r²SCAN+rVV10 run on Y3TiO6 (space group P-62m), +2% biaxial strain in the (0001) plane, other dimensions held finished: magnetic moment = 0.08 μB/atom
GGA-PBEsol run on Pd-Au-Sn compound PdAuSn2 (space group P-3m1, No. 164) finished: theoretical band gap = 0.00 eV
GGA-PBEsol run on FeB-type YNi (space group Pnma), +1.6% biaxial strain in the (001) plane finished: longest distance from Y to its first shell of neighbours = 2.901 Å, strain normal to the (001) plane = -1.863 %
GGA-PBE run on Cu2PbPAs (space group P4mm, No. 99) finished: formation energy = 0.07 eV/atom
rigid-ion Morse (force field) run on Sr2TiSnO6 (space group Fm-3m) finished: lowest optical phonon at the zone centre (negative if imaginary) = 26.46 cm⁻¹
r²SCAN run on Pt3PdGeSi3 (space group Pm), +1% biaxial strain in the (010) plane, other dimensions held finished: density of states within about 0.2 eV of the Fermi level = 0.243 states/eV per atom, energy relative to the unstrained cell = 3.477 meV/atom, mean in-plane stress, positive in tension = 3.619 GPa
GGA-PBE run on HfSiC2 (space group Cm, No. 8) (remark: doubtful: it includes the strain energy of another functional's geometry) finished: formation energy = -0.09 eV/atom
MACE-MPA-0 (machine-learned potential) run on Ti4GeC3 (space group P-43m, No. 215) finished: lowest optical phonon at the zone centre (negative if imaginary) = 97.80 cm⁻¹
r²SCAN run on ordered InAs0.5Sb0.5 (space group Cm, No. 8) finished: theoretical band gap = 0.00 eV [lab value: InAs0.5Sb0.5 (alloy, zinc blende, F-43m): band gap 0.11 eV (film, 5 K, magneto-infrared transmission)]
rev-vdW-DF2 run on ordered Sn0.5Ge0.5O (space group Cmc21, No. 36), at 1.5 GPa finished: lattice constant a = 4.646 Å, lattice constant b = 4.860 Å, lattice constant c = 11.17 Å, density = 5.883 g/cm³, mean distance to the nearest neighbour = 1.987 Å, shortest distance from Sn to its first shell of neighbours = 2.156 Å
PBE+U run on NaTi4Ni3O12 (sodium titanium nickel oxide) (space group Im-3, No. 204) finished: formation energy = -2.57 eV/atom
r²SCAN run on TiTaNbN3 (titanium tantalum niobium nitride) (space group P3m1, No. 156), at 20 GPa finished: density of states within about 0.2 eV of the Fermi level = 0.370 states/eV per atom